Calculated properties

Crystal, Symmetry, Case, Functional, Remark, Result, experiment
NiSi2, Fm-3m, -, GFN1-xTB (tight binding), -, atomic volume 15 A^3/atom, volume = 13.17 Å³/atom (diffraction)
In3GaTe2Se2, -, "2D slab, uniaxial strain of -1% in the sheet plane, transverse to the shortest primitive vector", LDA, doubtful, E_vac − E_CBM 4.5 eV, -
Sr4Hf3O10, I4/mmm, -, SevenNet-0 (machine-learned potential), -, G_VRH 80.68 GPa; E_VRH 204.2 GPa; c11 298.0 GPa; c12 66.31 GPa; c13 78.66 GPa; c33 263.0 GPa, -
NaCl-type ZrAs, -, -, PBEsol, -, c44 36.34 GPa; Poisson's ratio (Hill) 0.279; polycrystalline longitudinal elastic wave velocity vl 5.600 km/s; aggregate shear-wave velocity VS 3.099 km/s; Debye temperature ΘD from the average sound velocity 380.5 K, -
In5GaAs6, Cm, -, SCAN, doubtful: it includes the strain energy of another functional's geometry, E_f -0.3 eV atom⁻¹, -
Ba2AlNbO6, P4/mmm, lattice fixed to that of Ba2FeNbO6, HSEsol, -, computed lowest direct band-gap energy E_dir 2.146 eV, -
WMoN2, Imm2, +2.4% strain applied along the [010] axis, SCAN, -, atomic volume 10 A^3/atom, -
KLiNb2O6, R3, -, r2SCAN+rVV10, -, computed lowest direct band-gap energy E_dir 3.134 eV, -
CO2, R32, -, PBE, -, computed energy gap 5.7 eV, -
HgMg2SeTe2, P3m1, +1.2% isotropic strain within the (0001) plane, GW (G0W0@PBE), -, computed energy gap 0.9 eV, -
Zr10CrSb5, I422, -, PBEsol, -, atomic volume 21 A^3/atom, -
brookite (TiO2), -, +2.4% isotropic strain within the (001) plane, GFN1-xTB (tight binding), -, atomic volume 10 A^3/atom, unstrained TiO2 (Pbca): volume = 10.72 Å³/atom (diffraction)
BaTiO3, Amm2, -, PBE, doubtful: it includes the strain energy of another functional's geometry, energy per atom referenced to the R3m structure 0.55 meV atom⁻¹, -
NaCuCl2, P3m1, -, PBE+SOC, -, average electron effective mass 0.33 m_e, -
AlBN2, P3m1, -, MACE-MPA-0 (machine-learned potential), -, bulk elastic modulus 226 GPa, -
BaSr2Zn3O6, C2, -, MACE-MPA-0 (machine-learned potential), -, G_VRH 29.13 GPa; E_VRH 78.17 GPa; Poisson's ratio (Hill) 0.342; polycrystalline longitudinal elastic wave velocity vl 4.879 km/s; aggregate shear-wave velocity VS 2.392 km/s; Debye temperature ΘD from the average sound velocity 314.6 K, -